First-principles data

When WRu3O8 (R-3, rhombohedral) is calculated with DFT-PBE (remark: doubtful: it includes the strain energy of another functional's geometry), the heat of formation is -1.16 eV/atom.
When GaSb (gallium(III) antimonide) (P4/nmm, tetragonal) is calculated with rev-vdW-DF2, the heat of formation is 0.13 eV/atom. Experimentally, GaSb (F-43m) has a formation enthalpy of -0.217 eV per atom.